DFT results

We ran PBEsol+D3(BJ) on In3GaTeSe3 (P3m1) (-2% uniaxial strain along [0001]) (remark: doubtful: the gap is so narrow that the bands may be crossed or inverted) and found that its computed band gap is 0.1 eV. We ran PBEsol+D3(BJ) on ordered HgSe0.8Te0.2 (Imm2) and found that its computed band gap is 0.0 eV. We ran DFT-LDA on ZrTiO4 (Pc) (-1.2% biaxial strain in the (010) plane) and found that its computed band gap is 2.9 eV. Experiment gives unstrained ZrTiO4 (alloy, Pbcn) a band gap of 3.65 eV (diffuse reflectance at room temperature). We ran HSE06@PBE on In2GaBP4 (Pm) (shear strain of +1.5% between the [010] and [001] directions) and found that its computed band gap is 0.8 eV. When Ni3Mg4 (C2/m) ((001) in-plane biaxial strain of -4.5%, no out-of-plane cell relaxation) is calculated with DFT (PBEsol), the computed band gap is 0.0 eV. When CdTa2O6 (P42/mnm) (on the lattice of MgTa2O6) is calculated with HSE06 hybrid DFT, the computed band gap is 4.6 eV. We ran GLLB-SC on anatase (titanium(IV) oxide) ((110) in-plane biaxial strain of +1%, no out-of-plane cell relaxation) and found that its computed band gap is 4.3 eV. Measurements on unstrained TiO2 (anatase, I41/amd) find a band gap of 3.2 eV. We ran PBE0@PBE on Sn3S5Se (P3m1) and found that its computed band gap is 2.2 eV.